{"formula": "SrMg2 Laves phase(0001) slab", "xc": "DFT (r2SCAN)", "surface energy [J/m2]": 0.68}
{"formula": "Y2O2Te", "sg": "#139", "case": "temperature: 300, grain: 50", "xc": "Boltzmann equation in PET-MAD, on a structure that the potential relaxed and DFT didn't", "mean lattice thermal conductivity at 300 K by the Boltzmann equation in a learned potential [W/(m K)]": 11.03, "lattice thermal conductivity in its best direction at 300 K by the Boltzmann equation in a learned potential [W/(m K)]": 13.96, "lattice thermal conductivity in its worst direction at 300 K by the Boltzmann equation in a learned potential [W/(m K)]": 5.17, "ratio of the best direction's lattice thermal conductivity to the worst's at 300 K by the Boltzmann equation in a learned potential": 2.70, "mean lattice thermal conductivity with one isotope of each element at 300 K by the Boltzmann equation in a learned potential [W/(m K)]": 11.23, "mean width of the phonons, as a share of their frequency, at 300 K by the Boltzmann equation in a learned potential [%]": 1.32}
{"formula": "YSnSe3", "sg": "Imm2", "xc": "DFT (r2SCAN)", "contrast of the reflectance between polarisations at 555 nm [points]": 14}
{"formula": "HfGa2Al", "sg": "P4/mmm", "xc": "r²SCAN, from the Fermi surface", "mean plasma frequency [eV]": 7.60}
{"formula": "LiCaBr5", "sg": "#62", "xc": "DFT (r2SCAN)", "volume [Å³/atom]": 30.9}
{"formula": "BeGaBO4", "sg": "#24", "xc": "DFT (r2SCAN)", "lattice thermal conductivity in its best direction at 300 K by the Boltzmann equation in r2SCAN [W/(m K)]": 34.46, "ratio of the lattice thermal conductivity to the linear expansion at 300 K in r2SCAN [MW/m]": 9.85}
{"formula": "MgPdSn", "sg": "#216", "xc": "DFT (r2SCAN)", "width of the clear window above the lowest plasmon [eV]": 0.00, "width of the hyperbolic range of photon energy [eV]": 0.00, "chroma C*": 58, "lightness L*": 93, "redness a*": -14, "yellowness b*": 56}
{"formula": "BaSrErSbO6", "sg": "#8", "xc": "hybrid DFT (HSE06)", "remark": "4f levels left out", "theoretical least direct gap [eV]": 5.66, "theoretical band gap with spin-orbit coupling [eV]": 5.62}
{"formula": "HfTi5O6", "sg": "#174", "xc": "r²SCAN+U", "energy of formation [eV/atom]": -2.64}
{"formula": "chalcopyrite-type LiPN2", "case": "temperature: 300", "xc": "hybrid DFT (HSE06)", "lattice thermal conductivity in its best direction at 300 K by the Boltzmann equation in HSE06 [W/(m K)]": 46.11, "mean lattice thermal conductivity with one isotope of each element at 300 K by the Boltzmann equation in HSE06 [W/(m K)]": 45.52, "share of the heat-carrying phonons' scattering that is by four-phonon collisions at 300 K by the Boltzmann equation in HSE06 [%]": 4.3, "free path beyond which half of the heat is carried at 300 K by the Boltzmann equation in HSE06 [nm]": 66.9, "lattice thermal conductivity along a at 300 K by the Boltzmann equation in HSE06 [W/(m K)]": 42.34, "lattice thermal conductivity along b at 300 K by the Boltzmann equation in HSE06 [W/(m K)]": 42.34}
{"formula": "Sr2Si5N8", "sg": "#9", "xc": "DFT (r2SCAN)", "energy of formation [eV/atom]": -1.38}
{"formula": "Ga3AlAs4", "sg": "#121", "xc": "HSEsol", "net moment [μB/atom]": 0.00}
{"formula": "Sc3Nb4C3N4", "sg": "#166", "xc": "DFT (PBEsol)", "volume [Å³/atom]": 10.9}
{"formula": "LiAl3SnSb2", "sg": "#44", "case": "carriers: holes", "xc": "a model fitted to full electron-phonon transport (PBEsol, on bands fitted to HSE06's, with spin-orbit coupling)", "best power factor with holes, as a mean over directions, by a model fitted to full matrix elements [μW/(cm K²)]": 28}
{"formula": "β-Ti3Au", "xc": "DFT (r2SCAN)", "largest atomic moment [μB]": 0.28, "magnetisation [T]": 0.00, "size of the spin polarisation at Fermi level [%]": 0.00, "lead of parallel spins over the best other order [meV per magnetic atom]": -4}
{"formula": "β-Si3N4", "case": "temperature: 300, grain: 20", "xc": "DFT (PBEsol)", "lattice thermal conductivity in its best direction at 300 K by the Boltzmann equation in PBEsol [W/(m K)]": 253.24, "mean lattice thermal conductivity with one isotope of each element at 300 K by the Boltzmann equation in PBEsol [W/(m K)]": 159.58, "share of the heat-carrying phonons' scattering that is by four-phonon collisions at 300 K by the Boltzmann equation in PBEsol [%]": 2.3, "free path beyond which half of the heat is carried at 300 K by the Boltzmann equation in PBEsol [nm]": 194.8, "lattice thermal conductivity along a at 300 K by the Boltzmann equation in PBEsol [W/(m K)]": 102.97, "lattice thermal conductivity along b at 300 K by the Boltzmann equation in PBEsol [W/(m K)]": 102.97, "experiment": "thermal conductivity = 69 W/(m K) (in the basal plane, 300 K)"}